DFT results

Formula  Symmetry  Case  Functional  Remark  Result  expt.
monoclinic NaBa2Cu3S5  C2/m  -  DFT (PBEsol)  -  ΔE_f -1.06 eV/atom  -
Ta4AlC3 MAX phase  -  -  DFT (r2SCAN)  the same as without the splitting, since it is a metal in r²SCAN  ω_max(Γ) with LO-TO splitting 680 1/cm  -
orthorhombic cobalt ferrite  Imma  -  DFT (r2SCAN)  -  cell parameter a 5.903 Å; b-axis length 5.867 Å; lattice constant c 8.365 Å  -
hcp Y  P63/mmc  -  DFT (PBEsol)  -  incompressibility 42 GPa  bulk modulus 41.2 GPa (hexagonal)
c-hafnium(IV) nitride  -  -  revPBE  -  average volume per atom 11.1 Å³ per atom  volume 10.75 Å³/atom (diffraction)
Heusler Ni2ZrAl  -  -  optB88-vdW  -  average volume per atom 14.3 Å³ per atom  -
B2 ScRh  Pm-3m  -  BLYP  -  ΔE_f -1.10 eV/atom  formation enthalpy -189 kJ/mol, or -0.979 eV/atom
monoclinic Sm2Mn3Sb4S12  C2/m  -  optB86b-vdW  -  average volume per atom 21.4 Å³ per atom  volume 22.05 Å³/atom (293 K, diffraction)
orthorhombic CsSmGeSe4  P212121  -  r2SCAN0  -  average volume per atom 32.0 Å³ per atom  volume 31.04 Å³/atom (298 K, diffraction)
orthorhombic antimony sulfobromide  Pnma  after r2SCAN+rVV10 structural relaxation  r2SCANh  -  calculated direct band gap 2.64 eV  band gap 2.2 eV (single crystal, photoconductivity spectrum)
B2 HoRh  -  -  DFT (r2SCAN)  -  average volume per atom 19.4 Å³ per atom  volume 19.44 Å³/atom (diffraction)
rhombohedral Na3Li(SO4)2·6H2O  R3c  -  r2SCANh  -  average volume per atom 9.4 Å³ per atom  -
Na2CdGe2Se6  Cc  -  DFT (r2SCAN)  -  average volume per atom 27.9 Å³ per atom  volume 27.11 Å³/atom (296 K, diffraction)
monoclinic erbium chloride  C2/m  -  AM05  it relaxed far from the starting structure; 4f levels left out  calculated VBM–CBM gap 5.34 eV  -
monoclinic CuHg(SeO3)2  P21/c  -  DFT (PBE)  it relaxed far from the starting structure  cell parameter a 7.533 Å; b-axis length 11.966 Å; lattice constant c 8.042 Å; interaxial angle β 98.61 degrees  -
antifluorite Mg2Ge  Fm-3m  -  revPBE  -  longitudinal acoustic velocity (v_L) 5.86 km/s; transverse sound velocity v_t 3.71 km/s; T_Debye 430 K  Debye temperature 488 K (calorimetric, specific heat)
alpha-Cd3P2  P42/nmc  -  revTPSS  -  ΔE_f 0.01 eV/atom  formation enthalpy -113 kJ/mol, or -0.23425 eV/atom (298 K)
EuOs4Sb12  Im-3  -  LAK  -  average volume per atom 25.4 Å³ per atom  -
cubic Tl3TaS4  I-43m  -  BEEF-vdW  -  cell parameter a 7.951 Å  a = 7.67 Å (diffraction)
monoclinic manganese metasilicate  P21/c  -  SCAN  -  cell parameter a 9.511 Å; b-axis length 9.284 Å; lattice constant c 5.325 Å; interaxial angle β 102.44 degrees  -
Na2ZnGe2S6  Cc  -  r2SCAN0  -  calculated VBM–CBM gap 4.54 eV  band gap 3.25 eV
sulvanite (Cu3VS4)  -  -  RPBE  -  average volume per atom 21.1 Å³ per atom  volume 19.59 Å³/atom (diffraction)
orthorhombic CsYHgSe3  Cmcm  -  rVV10  -  ΔE_f -1.23 eV/atom  -
Ru2Ge3  P-4c2  -  LAK  -  calculated direct band gap 0.49 eV  band gap 0.34 eV (high-temperature, thermal gap)